Computed values

crystal; space group; case; experiment; theory; remark; volume [Å³/atom]
SrRh3Sn2; P6mm; -; -; HSE06; -; 20.3
MgCd2Te3; Cmc2_1, #36; -; -; HSE06; -; 34.8
ordered AgBr0.5Cl1.5; Pm, #6; -; -; r2SCAN+D3(BJ); -; 24.7
LiNbO3-type zinc metagermanate; R3c, #161; -; -; mBEEF; -; 9.6
BaP2; I4_1/amd, #141; -; -; PBEsol; -; 23.9
LaCaNiCu; Amm2, #38; -; -; LDA; -; 21.3
9R-BaRuO3; R-3m; -; volume = 13.78 Å³/atom (diffraction); optB88-vdW; -; 13.9
ordered Cd0.8Zn0.2Se0.2Te0.8; I-4m2, #119; biaxial ε∥ = -1.5%, (001) plane; -; Stillinger-Weber (force field); -; 31.0
zinc-blende ZnS; F-43m; +3% uniaxial strain along [110]; unstrained ZnS (F-43m): volume = 19.09 Å³/atom (diffraction); r2SCAN; -; 19.8
Mg2LaAs2; P-3m1, #164; -; -; PET-OMAD-S (machine-learned potential); -; 23.7
AuGeAs2; C2/m, #12; biaxial ε∥ = +1.5%, (010) plane; -; PBEsol; -; 19.8
zinc carbodiimide; I-42d, #122; -; volume = 13.16 Å³/atom (293 K, diffraction); optB88-vdW; -; 13.4
Mg3Pd6Ag2Au; C2/m; -; -; SevenNet-l3i5 (machine-learned potential); -; 16.3
ScCuCo2C; P4/mmm, #123; -; -; HSE06; doubtful: the cells may be in different spin or electronic states, so their differences needn't come from the stated change; 11.3
Ag2Au; I4/mmm; +3% biaxial strain in the (001) plane; -; r2SCAN; -; 17.5
MgTl2SiSe4; I-42m, #121; biaxial ε∥ = +1%, (001) plane; -; r2SCAN; -; 27.5
lutetium monotelluride; P-6m2, #187; -; LuTe (Fm-3m): volume = 26.48 Å³/atom (diffraction); LDA; -; 25.7
Co9Cu2Pd; Immm, #71; -; -; EAM (force field); -; 11.6
ordered LaSn0.25Ge0.75; Cm, #8; biaxial ε∥ = -2%, (010) plane; -; HSE06; -; 27.4
ZnSn5; Cmmm; -; -; HSE06; -; 25.4
LaY2NC2; P-3m1; +1% biaxial strain in the (0001) plane; -; LDA; -; 16.3
Rb2LaAgI6; P-3m1, #164; -; -; HSE06; -; 46.0
LuCuOTe; P4/nmm, #129; -; -; r2SCAN; -; 17.9
tantalum diarsenide; P6_422, #181; -; -; PET-OMat-S (machine-learned potential); -; 17.0